r2SCAN run on orthorhombic ScNb2Mo (Immm) finished: electron-phonon coupling constant λ = 1.153, electrons' mean free path at 300 K = 1.838 nm
PET-OMat-S (machine-learned potential) run on Si2GeSn (Fmm2), +0.5% uniaxial strain along [001] finished: energy relative to the unstrained cell = 0.070 meV/atom, uniaxial stress, positive in tension = 0.274 GPa
HISS run on La2Y2Pt2O (I4/mmm) (remark: doubtful: the average over energy may be far from the value at the Fermi level itself, and can even change the other way) finished: density of states within about 0.2 eV of the Fermi level = 0.558 states/eV per atom
PET-OMAD-S (machine-learned potential) run on orthorhombic Ca2Co2BSi (Immm) (remark: without LO-TO splitting) finished: highest zone-center phonon = 798 cm⁻¹
MACE-MPA-0 (machine-learned potential) run on cubic Hf3ZrN (Pm-3m) finished: formation energy = -0.73 eV per atom
r2SCAN run on tetragonal Li2Te (P4/nmm) finished: volume = 21.4 Å³ per atom; vs measured: Li2Te (Fm-3m): volume 22.93 Å³/atom (diffraction)
r²SCAN+SOC run on rhombohedral PbSn (R-3m) finished: density of states within about 0.2 eV of the Fermi level = 0.135 states/eV per atom
r2SCAN run on trigonal HfTa3Nb2C3 (P3m1) finished: formation energy = -0.69 eV per atom
AM05 run on rhombohedral Ca2Mg3Al (R-3m) finished: lowest optical phonon at the zone centre (negative if imaginary) = 129.4 cm⁻¹
HSE06 run on monoclinic InGaAl2Sb2As2 (Cm), +1.2% axial strain in the [010] direction finished: lattice constant a = 14.04 Å, lattice constant b = 4.298 Å, lattice constant c = 7.378 Å, density = 4.791 g/cm³, mean distance to the nearest neighbour = 2.549 Å, shortest distance from Sb to its first shell of neighbours = 2.630 Å
r2SCAN run on rhombohedral CsSnSb (R3m) finished: hole mass (harmonic mean over directions) = 0.262 m_e
r2SCAN run on tetragonal Fr2NbOF5 (I4mm), -3% axial strain in the [100] direction finished: lowest optical phonon at the zone centre (negative if imaginary) = 38.78 cm⁻¹, mean electronic relative permittivity = 2.243, long-wavelength refractive index (mean over directions) = 1.498